{"formula": "orthorhombic FeMnSb2O8", "sg": "Cmmm", "xc": "PET-OMat-S (machine-learned potential)", "cell volume per atom [Å³ per atom]": 12}
{"formula": "monoclinic In3Bi6SbAs2", "sg": "C2/m", "xc": "vdW-DF2", "cell volume per atom [Å³ per atom]": 35}
{"formula": "orthorhombic Ta4VPd", "sg": "Amm2", "case": "uniaxial [100] strain of +1%", "xc": "MACE-MPA-0 (machine-learned potential)", "cell volume per atom [Å³ per atom]": 17}
{"formula": "tetragonal ordered Mg0.2Hg0.4Zn0.4Se", "sg": "I-4m2", "xc": "r2SCAN", "cell volume per atom [Å³ per atom]": 26}
{"formula": "tetragonal Cd4Sb2S", "sg": "I4/mmm", "xc": "r2SCAN", "cell volume per atom [Å³ per atom]": 28}
{"formula": "orthorhombic ordered Zr1.5Ti1.5CN2", "sg": "Pmm2", "case": "uniaxial [010] strain of -2.4%", "xc": "r2SCAN", "cell volume per atom [Å³ per atom]": 11}
{"formula": "tetragonal Cd2GeTe4", "sg": "I-42m", "xc": "HSE06", "cell volume per atom [Å³ per atom]": 36}
{"formula": "monoclinic BaWN3", "sg": "C2/m", "xc": "PET-OMat-S (machine-learned potential)", "cell volume per atom [Å³ per atom]": 17}
{"formula": "trigonal BeCdHgTe3", "sg": "P3m1", "xc": "HSE06", "cell volume per atom [Å³ per atom]": 31}
{"formula": "hexagonal CsZnP", "sg": "P-6m2", "xc": "r²SCAN+D3(BJ)", "cell volume per atom [Å³ per atom]": 28}
{"formula": "monoclinic MgSn5Se6", "sg": "C2/m", "xc": "PBEsol", "cell volume per atom [Å³ per atom]": 25}
{"formula": "rhombohedral In7Te10", "sg": "R32", "case": "pressurized to 4.5 GPa", "xc": "SevenNet-l3i5 (machine-learned potential)", "cell volume per atom [Å³ per atom]": 32, "measured": "In7Te10 (R32) at ambient pressure: volume = 35.52 Å³/atom (diffraction)"}
{"formula": "rhombohedral HfZrVSe6", "sg": "R3", "xc": "rev-vdW-DF2", "cell volume per atom [Å³ per atom]": 23}
{"formula": "tetragonal ordered Mo0.5W0.5Si2", "sg": "P4/nmm", "xc": "TM", "cell volume per atom [Å³ per atom]": 13}
{"formula": "RhMnNi2Se8", "sg": "C2/m", "case": "at 2 GPa", "xc": "r²SCAN+rVV10", "remark": "not the ground state", "cell volume per atom [Å³ per atom]": 18}
{"formula": "cubic Nb3Sb", "sg": "Pm-3n", "xc": "PBEsol", "cell volume per atom [Å³ per atom]": 18, "measured": "volume = 18.19 Å³/atom (diffraction)"}